TiMnIrPt (space group Pmmm) was studied in r²SCAN (remark: doubtful), where its formation energy equals -0.82 eV/atom.
Ge6SSe3Te2 (space group P3m1) (+1% biaxial strain in the (0001) plane) was studied in PET-MAD-S 1.6 (machine-learned potential), where its volume equals 24.7 Å³/atom.
Within HSE, MnCo5Tl6 (space group Cmmm) (+1% biaxial strain in the (001) plane) is found to have a density of states within about 0.4 eV of the Fermi level of 0.362 states/eV per atom, a spin polarisation near the Fermi level of -12.33 %, a largest spin moment on one atom of 4.634 μB, an energy relative to the unstrained cell of 2.462 meV/atom and a mean in-plane stress, positive in tension of 0.651 GPa.
Ag3PTe4 (space group P-43m) was studied in GGA-PBEsol, where its bulk modulus equals 52 GPa.
RbK4AuAs2 (space group R-3m) was studied in HSE, where its calculated band gap equals 1.34 eV.
FeIr2Al3 (space group P4/mmm) was studied in GGA-PBEsol, where its lowest optical phonon at the zone centre (negative if imaginary) equals 100.1 cm⁻¹.
Ru3Ni3Ge2Si2 (space group Cm) (+0.5% biaxial strain in the (010) plane) was studied in GGA-PBEsol, where its density of states within about 0.2 eV of the Fermi level equals 0.696 states/eV per atom, its energy relative to the unstrained cell equals 0.478 meV/atom and its mean in-plane stress, positive in tension equals 1.097 GPa.
Within GGA-PBEsol, Ce2Ir3PdSi4 (space group P-4m2) (at 7.5 GPa) (remark: doubtful: the average over energy may be far from the value at the Fermi level itself, and can even change the other way) is found to have a density of states within about 0.2 eV of the Fermi level of 0.964 states/eV per atom.
Within GGA-PBEsol, YGaSnSi (space group P4/mmm) (+3% biaxial strain in the (110) plane) is found to have a density of states within about 0.2 eV of the Fermi level of 0.427 states/eV per atom, an energy relative to the unstrained cell of 15.64 meV/atom and a mean in-plane stress, positive in tension of 4.025 GPa.
Within GGA-PBEsol, Y2PdPb (space group P21/m) (on the lattice of Y2PdGe) is found to have a calculated band gap of 0.00 eV.
KTaF6 (space group R-3m) was studied in HSE, where its volume equals 17.9 Å³/atom.
KBaAs (space group P-62m) was studied in MN12-SX, where its calculated smallest direct gap equals 1.085 eV and its hole mass (harmonic mean over directions) equals 0.440 m_e.
TiHfN2 (space group R-3m) (at 2 GPa) was studied in GGA-PBEsol, where its volume equals 10.4 Å³/atom.
Within LDA, CdV2O4 (space group Cmcm) (remark: not the ground state) is found to have a density of states within about 0.4 eV of the Fermi level of 0.547 states/eV per atom, a spin polarisation near the Fermi level of 7.85 % and a largest spin moment on one atom of 0.295 μB. In the lab, CdV2O4 (I41/amd) shows an ordered moment of 1.19 μB (powder, for V).
Within PET-OMat-S (machine-learned potential), BaCeCo2O6 (space group P4/mmm) (at 2 GPa) is found to have a volume of 11.4 Å³/atom.
V7Sn (space group I4/mmm) was studied in MACE-MPA-0 (machine-learned potential), where its elastic constant C44 equals 43.43 GPa, its Poisson's ratio (Hill average) equals 0.362, its longitudinal speed of sound in a polycrystal equals 5.755 km/s, its transverse speed of sound in a polycrystal equals 2.677 km/s and its elastic Debye temperature equals 370.0 K.